Computed values

RbCaBrI2 (P21/m) by MACE-MPA-0 (machine-learned potential) -> bulk modulus 9 GPa
MoTa₅N₆ (P6̄) by PET-OMAD-S (machine-learned potential) -> bulk modulus 301 GPa
Ir₅Sc₄Y (P4/mmm) by SevenNet-l3i5 (machine-learned potential) -> bulk modulus 155 GPa
Ti₄C₃Bi (P6₃/mmc) by GFN1-xTB (tight binding) -> bulk modulus 168 GPa
CoPt2Ni9 (P-3m1) by DFT (r2SCAN) -> bulk modulus 212 GPa
Sc₂N (P6₃mc) by DFT-PBEsol -> bulk modulus 105 GPa
BeLi₂GeSe₄ (I4̄) by DFT-PBEsol -> bulk modulus 42 GPa
Cu₃Ca₂SrO₆ (C2/m) by DFT-PBEsol -> bulk modulus 129 GPa
rock-salt SnSe (Fm-3m) by PET-MAD-S 1.6 (machine-learned potential) -> bulk modulus 50 GPa; vs experiment: SnSe (alpha-SnSe, GeS type, orthorhombic Pnma): bulk modulus 31.1 GPa (synchrotron powder XRD in DAC)
MgSr₂P₂ (Cmc2₁) by PET-OMat-S (machine-learned potential) -> bulk modulus 43 GPa
CoNbC₂ (P4/mmm) by DFT (r2SCAN) -> bulk modulus 290 GPa
Mo₆Nb₅Ti (Immm) by PET-MAD-S 1.6 (machine-learned potential) -> bulk modulus 149 GPa
InAg₂Sr₂ (C2/c) by PET-MAD-S 1.6 (machine-learned potential) -> bulk modulus 36 GPa
Cu₂NiSi (I4̄m2) by MACE-MPA-0 (machine-learned potential) -> bulk modulus 171 GPa
Ir₄FeRu₄ (I4/mmm) by PET-OMat-S (machine-learned potential) -> bulk modulus 207 GPa
BiAgPd₄Ni₂ (P4/mmm) by DFT-PBEsol -> bulk modulus 167 GPa
Pt₈Cr₂V (Immm) by MACE-MPA-0 (machine-learned potential) -> bulk modulus 184 GPa
Ni₃PtCo₂ (Amm2) by PET-OMat-S (machine-learned potential) -> bulk modulus 188 GPa
InY₂CaN (P4/mmm) by hybrid DFT (HSE06) -> bulk modulus 80 GPa
Bi₃In₃Se₇S (R3m) by PET-OMAD-S (machine-learned potential) -> bulk modulus 49 GPa
NiPt₄Co₄ (I4/mmm) by EAM (force field) -> bulk modulus 221 GPa
ordered GaSe₀.₂₅S₀.₇₅ (Cm) by r2SCAN+D3(BJ) -> bulk modulus 34 GPa
calcium metaniobate (C2/m) by DFT-PBEsol -> bulk modulus 100 GPa
Mg2SeTe (P3m1) by PET-MAD-S 1.6 (machine-learned potential) -> bulk modulus 41 GPa
Cu₂AuPd₂ (C2/m) by EAM (force field) -> bulk modulus 154 GPa
BaGaF5 (C2/c) by SevenNet-l3i5 (machine-learned potential) -> bulk modulus 27 GPa
Zn₂Au₂MgSr (P3̄m1) by DFT-PBEsol -> bulk modulus 66 GPa
SnGe₂SeTe₂ (Cm) by PET-OMat-S (machine-learned potential) -> bulk modulus 29 GPa
ordered In₀.₅Ga₀.₅P (Cmmm) by hybrid DFT (HSE06) -> bulk modulus 71 GPa
Be2HgZnSe4 (Cm) by PET-OMat-S (machine-learned potential) -> bulk modulus 57 GPa
VInCsCl₆ (P312) by MACE-MPA-0 (machine-learned potential) (remark: not the ground state) -> bulk modulus 14 GPa
NiPt₃Co₄ (Immm) by DFT-PBEsol -> bulk modulus 247 GPa